compound	symmetry	case	theory	result	measured
Cu2TiAl	Fm-3m	-	r²SCAN	resistivity at 300 K of a square wire 8 nm wide in r2SCAN, with any correction for spin-orbit coupling 25.0 μΩ cm; Drude lifetime of the electrons at 300 K in r2SCAN, with any correction for spin-orbit coupling 13.4 fs; phonon-limited resistivity at 77 K by Ziman's formula 2.42 μΩ cm; plasma energy in r2SCAN, with any correction for spin-orbit coupling 4.85 eV; rise of the phonon-limited resistivity with temperature at 300 K in r2SCAN, with any correction for spin-orbit coupling 0.366 % per K; ratio of the highest to the lowest resistivity by direction in r2SCAN, with any correction for spin-orbit coupling 1.00	-
InGaSe₃	P6₁	-	r²SCAN	shear modulus 17 GPa; Young's modulus 42 GPa	-
Ca₅Zr₃F₂₂	P2₁2₁2	-	HSE06	computed least direct gap 7.78 eV	-
CaNiSi2O6	C2/c	bands: r2scan, kelvin: 600	r²SCAN+DMFT on the frontier bands at 600 K	instantaneous local moment along one axis by DMFT on the frontier bands 2 μB	-
magnesium orthovanadate (Mg₃V₂O₈)	Cmce	-	r²SCAN+U	bulk modulus 121 GPa	-
Y₂MgS₃	P3̄m1	-	r²SCAN	formation energy -2.03 eV/atom	-
SmNbB₄	Cmmm	(010) face	r²SCAN	work function 3.10 eV	-
molybdenum(III) iodide (MoI₃)	P6₃/mcm	-	r²SCAN+U+rVV10	bulk modulus 13 GPa	-
HgZn2Se3	Imm2	-	r²SCAN+rVV10	volume 24.4 Å³/atom	-
Li3AuO3	P42/mnm	-	r²SCAN	volume 10.6 Å³/atom	volume = 10.60 Å³/atom (diffraction)
rhombohedral BiAlO₃	-	-	AMSET without the carriers' screening of phonons (r²SCAN's bands fitted to HSE06's, with spin-orbit coupling)	share of polar phonons in the pure crystal's scattering of holes at 600 K 85 %; ratio of the best axis's peak power factor with holes at 600 K by AMSET to the worst axis's at that doping 1.2; peak power factor with holes at 600 K by AMSET along the best axis 5.3 μW/(cm K²); conductivity with 10¹⁹ holes per cm³ at 600 K by AMSET 2 S/cm; mobility with 10¹⁹ holes per cm³ at 600 K by AMSET 1 cm²/(V s)	-
Zn₂GeSe₄	I4̄2m	-	HSE06	computed least direct gap 2.53 eV	-
HfSiO4	I41/amd	-	Slack's formula on r²SCAN's elastic constants	lattice thermal conductivity at 300 K by Slack's formula 14.5 W/(m K)	thermal conductivity = 11 W/(m K) (polycrystal, 295 K)
LiNiRhF₆	P4₂nm	-	r²SCAN+U	computed band gap 2.47 eV	-
Zr₃O₃N₂	Cmcm	-	r²SCAN+rVV10	density 5.09 g/cm³; energy above competing phases 30 meV/atom; cohesive energy 7.45 eV/atom	-
CuInSiS₄	I4̄	-	r²SCAN+rVV10	formation energy -0.70 eV/atom	-
Li2W2O7	P-1	-	Boltzmann equation in the hybrid HSE06	share of the lattice thermal conductivity that is tunnelling between modes at 300 K by the Boltzmann equation in HSE06 8.26 %; ratio of the best direction's lattice thermal conductivity to the worst's at 300 K by the Boltzmann equation in HSE06 1.97; lattice thermal conductivity in its worst direction at 300 K by the Boltzmann equation in HSE06 3.03 W/(m K); mean width of the phonons, as a share of their frequency, at 300 K by the Boltzmann equation in HSE06 2.59 %; mean lattice thermal conductivity at 300 K by the Boltzmann equation in HSE06 4.47 W/(m K); mean lattice thermal conductivity in HSE06 at 300 K in grains of 20 nm 1.74 W/(m K)	-
sodium tellurate(VI) (Na₂TeO₄)	P2₁/c	-	G₀W₀@r²SCAN, before the exciton	computed band gap by G0W0, before the exciton 5.12 eV	-
InAs₂Te	P4/mmm	-	r²SCAN+rVV10	lowest optical vibration at Γ -164 cm⁻¹; highest vibration at Γ, without the longitudinal shift 180 cm⁻¹	-
Sr(OH)Cl	P63mc	-	HSE06+D3	formation energy -2.35 eV/atom	-
Ti4NbCo5	P4/mmm	-	r²SCAN	largest atomic moment 1.57 μB; magnetisation 0.47 T; size of the spin polarisation at Fermi level 63 %; lead of parallel spins over the best other order 13 meV per magnetic atom	-
CaYTl	P63/mmc	-	r²SCAN	bulk modulus 46 GPa	-
Gd₂ZrO₅	Cmcm	-	HSE06, on the structure from r²SCAN, of the electrons alone, at long wavelengths	birefringence 0.046; refractive index 1.882	-
Mg3In2S6	R3	-	r²SCAN	net magnetic moment 0.00 μB/atom	-